Simulation summary

Compound	Space group	System	Functional	Remark	Result	experiment
CdZnO2	P3m1	-2.4% biaxial strain in the (0001) plane	PBEsol	-	out-of-plane strain normal to (0001) 2.265 %	-
Ni-Al compound Ni3Al4	C2/m	+2.4% isotropic strain within the (100) plane	PBEsol	-	V/N 14.1 A^3/atom	-
SnGe2Se3	P3m1	-	LDA	-	heat of formation -0.27 eV per atom	-
Cu-In-Au-Sn compound CuIn4AuSn4	C2	+1.5% isotropic strain within the (001) plane	PET-OMat-S (machine-learned potential)	-	V/N 25.5 A^3/atom	-
4H diamond (C)	P63/mmc	+1.6% uniaxial strain along [0001], other dimensions held	LDA	-	average ε∞ 5.819; static refractive index n(0) averaged over directions 2.412; linear birefringence (e-ray index minus o-ray index) 0.084	unstrained C (diamond, Fd-3m): refractive index = 2.41 (at 600 nm); unstrained C (graphite, P63/mmc): size of the birefringence = 0.5 (single crystal); unstrained C (tetrahedrally coordinated): electronic permittivity = 5.66
lead tin titanium oxide Pb2SnTi3O9	P4/mmm	-	PBE	doubtful	me* 0.66 m₀	-
copper manganese lead telluride Cu2MnPbTe4	I-42m	under 4 GPa	PBEsol	-	average DOS within approximately ±0.2 eV of the Fermi level 0.357 states/eV per atom; spin polarization near the Fermi level 38.43 %; largest atomic spin magnetic moment 3.454 μB	-
lithium silver chloride LiAg3Cl4	P-43m	-1% isotropic strain within the (001) plane	GFN1-xTB (tight binding)	-	V/N 24.5 A^3/atom	-
lanthanum ruthenium aluminum oxide La2RuAlO6	P4/mmm	-	PBE	-	V/N 11.8 A^3/atom	-
BaSrAsI	R3m	-	PBE	without LO-TO splitting	maximum zone-center phonon frequency (no LO-TO splitting) 145 cm^-1	-
Ga3NO3	P63/m	-0.5% isotropic strain within the (0001) plane	PBEsol	-	out-of-plane strain normal to (0001) 0.350 %	-
molybdenum niobium sulfide MoNbS4	Cmmm	-	PBEsol	-	average DOS within approximately ±0.2 eV of the Fermi level 0.655 states/eV per atom	-
magnesium zinc oxide MgZn2O3	Cmc21	shear strain of +1.5% between the [010] and [100] directions	HSE06@PBE	-	theoretical band gap 3.58 eV	MgZn2O3 (alloy, P63mc): band gap = 3.99 eV (film, optical transmission)
α-cristobalite-like CO2	P41212	-	PBEsol	-	V/N 7.6 A^3/atom	CO2 (Pa-3): volume = 14.82 Å³/atom (150 K, diffraction)
Ag-Al compound AgAl	Cmmm	under 5 GPa	r²SCAN	-	a 2.858 Å; lattice constant b 4.935 Å; c 4.532 Å; volumetric mass density 7.006 g/cm3; mean distance to the closest neighbouring atom 2.679 Å; min. Ag–1NN distance 2.679 Å	-
tantalum niobium carbide TaNbC2	P-6	(10-10) plane strained biaxially by -3%, remaining dimensions unchanged	PBEsol	-	mean distance to the closest neighbouring atom 2.116 Å; min. Nb–1NN distance 2.134 Å; longest Nb bond length in the first coordination shell 2.145 Å	-
lithium copper oxide LiCu7O4	C2/m	-	PBE+D3(BJ)	-	me* 3.00 m₀	-
hafnium titanium carbide HfTi2C3	I4/mmm	-	MACE-MPA-0 (machine-learned potential)	-	Voigt–Reuss–Hill shear modulus 192.1 GPa; VRH-averaged elastic modulus E 456.7 GPa; elastic stiffness c11 491.7 GPa; elastic stiffness c12 139.5 GPa; elastic stiffness c13 94.03 GPa; elastic stiffness c33 561.3 GPa	-
YSc4InN6	C2/m	+2.4% biaxial strain in the (001) plane	r²SCAN	-	V/N 12.7 A^3/atom	-
Ta-Nb compound TaNb	Cmmm	in the TaMo lattice	PBEsol	without LO-TO splitting	maximum zone-center phonon frequency (no LO-TO splitting) 189 cm^-1	-
rubidium manganese oxide Rb3Mn2O4	Cmcm	-	PBE+U	-	a 6.449 Å; lattice constant b 10.40 Å; c 11.05 Å	-
scandium indium nitride ScInN2	I41/amd	-	r²SCAN	doubtful: it includes the strain energy of another functional's geometry	energy relative to the Cm ordering 1.547 meV/atom	-
zirconium tin sulfide ZrSnS4	-	atomically thin sheet, in the TiSnS4 lattice	PBE	-	conduction band minimum below the vacuum level 6.21 eV	-
cerium telluride CeTe3	-	atomically thin sheet	r²SCAN+rVV10	doubtful	total magnetic moment per atom 0.20 Bohr magnetons per atom	-